Simulation summary

r2SCAN+U gives calciotantite (CaTa4O11) a volume of 12.9 Å³ per atom. In experiments on CaTa4O11 (P6322), the volume is 12.81 Å³/atom (diffraction).